Simulation summary

- gamma-Ge3N4 (Fd-3m): DFT (PBEsol) (remark: doubtful) energy relative to the P31c phase 60.20 meV per atom
- β-Si3N4 (P63/m), +2.25% biaxial strain in the (11-20) plane: PBE0@PBE calculated direct band gap 6.402 eV; vs experiment: unstrained Si3N4 (cubic spinel, Fd-3m): band gap 4.8 eV (powder, soft X-ray absorption and emission spectroscopy)
- PtNi3Ge2Si2 (Pm), uniaxial [001] strain of +3%, laterally clamped: DFT (r2SCAN) near-Fermi-level density of states (DOS, window half-width ≈ 0.2 eV) 0.314 states/eV per atom
- layered perovskite Sr2RuO4 (I4/mmm), +3% biaxial strain in (100), no Poisson relaxation: DFT (PBE) (remark: doubtful) largest local magnetic moment (spin contribution) 0.352 Bohr magnetons, E(ε) − E(0) 20.63 meV per atom
- Sb2Se2Te, free-standing 2D crystal, biaxial in-plane strain ε = -1.6%: SevenNet-0 (machine-learned potential) E(ε) − E(0) 2.845 meV per atom, mean in-plane 2D stress (positive = tensile) -0.968 N/m
- WMoS4 (P-6m2), -2% uniaxial strain parallel to [11-20]: PBE+D3(BJ) average Poisson strain 0.340 %
- Lu4NiCd (F-43m): DFT (PBE) enthalpy of formation -0.33 eV atom⁻¹
- Pb2CuMgO4 (P4/mmm): rev-vdW-DF2 (remark: doubtful: it includes the strain energy of another functional's geometry) enthalpy of formation -1.12 eV atom⁻¹
- ZrNb2MoN4 (P2/m), in the unit cell of TiNb2MoN4: DFT (PBEsol) near-Fermi-level density of states (DOS, window half-width ≈ 0.2 eV) 0.271 states/eV per atom
- Ag2Sb (R-3m): PET-OMAD-S (machine-learned potential) elastic stiffness c44 28.70 GPa, isotropic Poisson ratio (VRH) 0.382, longitudinal sound velocity v_l (polycrystalline) 3.459 km/s, polycrystalline transverse sound velocity 1.513 km/s, Debye temperature from elastic constants 187.3 K
- CoCu (R-3m): WC near-Fermi-level density of states (DOS, window half-width ≈ 0.4 eV) 0.984 states/eV per atom, spin polarisation in the vicinity of the Fermi level -63.30 %, largest local magnetic moment (spin contribution) 1.553 Bohr magnetons
- AgIn3 (I4/mmm), -1% biaxial strain parallel to (001): MACE-MPA-0 (machine-learned potential) atomic volume 24.2 Å^3/atom
- GaAlAsSb (R3m): PET-OMat-S (machine-learned potential) enthalpy of formation -0.26 eV atom⁻¹
- HgCd5Se2Te4 (P3m1): DFT (PBE) (remark: doubtful: it includes the strain energy of another functional's geometry) enthalpy of formation -0.43 eV atom⁻¹
- TaVO4 (P21/c), in the unit cell of TaNbO4: DFT (PBEsol) avg. NN distance r_NN 1.996 Å, mean V-site bond distance (CN = 6) 2.045 Å
- rock-salt MgS (Fm-3m): DFT (PBEsol) bulk modulus B 79 GPa; vs experiment: bulk modulus 78.9 GPa (powder, high-pressure equation of state)
- Ru4GeSi3 (R3), in the unit cell of Co4GeSi3: DFT (PBE) calculated electronic band gap 0.15 eV
- Ti3Pb (P63/mmc): DFT (PBEsol) near-Fermi-level density of states (DOS, window half-width ≈ 0.2 eV) 1.112 states/eV per atom
- Mn2CuAl (Pmmm): MACE-MPA-0 (machine-learned potential) enthalpy of formation -0.07 eV atom⁻¹
- MgSnO2 (R-3m): DFT (PBE) enthalpy of formation -1.48 eV atom⁻¹
- BAl5P6 (Cm): rSCAN (remark: doubtful: it includes the strain energy of another functional's geometry) enthalpy of formation -0.59 eV atom⁻¹
- HfTeF2 (P4/mmm), +2% biaxial strain parallel to (001): DFT (PBEsol) lowest optical phonon frequency at Γ (imaginary shown as negative) -54.52 cm^-1
- Ta3NbC4 (P2/c): SevenNet-l3i5 (machine-learned potential) atomic volume 11.3 Å^3/atom
- VMoSe5 (I4mm): revTPSS (remark: doubtful: it includes the strain energy of another functional's geometry) enthalpy of formation 0.02 eV atom⁻¹